Within HSEsol, MgZn3S4 (Cm) is found to have a theoretical smallest direct gap of 3.509 eV. Experimentally, Zn0.75Mg0.25S (alloy, P63mc) has a band gap of 3.95 eV (film, 300 K, optical transmission).
trigonal Ga3P2As (P3m1) was studied in HSE03, where its theoretical smallest direct gap equals 1.687 eV.
Within HSE06@PBE, rhombohedral TlRbO2 (R-3m) is found to have a theoretical smallest direct gap of 2.195 eV.
rhombohedral PdCaF6 (R-3) was studied in HSE06@PBE, where its theoretical smallest direct gap equals 4.511 eV.
Within DFT (PBE), rocksalt KBr is found to have a theoretical smallest direct gap of 4.425 eV. In the lab, it shows a band gap of 7.6 eV.
hexagonal AlBNP (P-6m2) (+1.5% shear strain between [1-100] and [11-20]) was studied in HSE06@PBE, where its theoretical smallest direct gap equals 1.605 eV.
Within HSE06 hybrid DFT, cubic perovskite TiPbO3 is found to have a theoretical smallest direct gap of 2.778 eV.
Within non-SCC DFTB+LJ (tight binding), a sheet of MoS2 is found to have a theoretical smallest direct gap of 1.629 eV.
rock-salt PbTe (Fm-3m) (-1% biaxial strain in the (001) plane) was studied in DFT-LDA, where its theoretical smallest direct gap equals 0.509 eV. In the lab, unstrained PbTe (rocksalt, Fm-3m) shows a smallest direct gap of 0.32 eV (300 K).
Within PBE+D4, trigonal ordered In0.5Ga0.5Se0.75Te0.25 (P3m1) is found to have a theoretical smallest direct gap of 0.296 eV.
cubic NbTl3Se4 (I-43m) was studied in GW (G0W0 from PBE), where its theoretical smallest direct gap equals 2.586 eV.
monoclinic TiHf2S6 (C2/m) was studied in DFT-LDA, where its theoretical smallest direct gap equals 0.317 eV.
Within HSE06 hybrid DFT, tetragonal TaLuO4 (P-4m2) is found to have a theoretical smallest direct gap of 4.249 eV.
Within r2SCAN+rVV10, monoclinic Rb4P3Br3 (Cm) (on the lattice of K4P3Br3) is found to have a theoretical smallest direct gap of 2.060 eV.
trigonal SiC (P3m1) (+3% uniaxial strain along [0001], other dimensions held) was studied in GW (G0W0 from PBE), where its theoretical smallest direct gap equals 3.770 eV. When unstrained SiC (3C, F-43m) is measured, the smallest direct gap is 6.0 eV (298 K).
A two-dimensional crystal of Zr2TiS4Se2 was studied in HSE06 hybrid DFT, where its theoretical smallest direct gap equals 1.264 eV.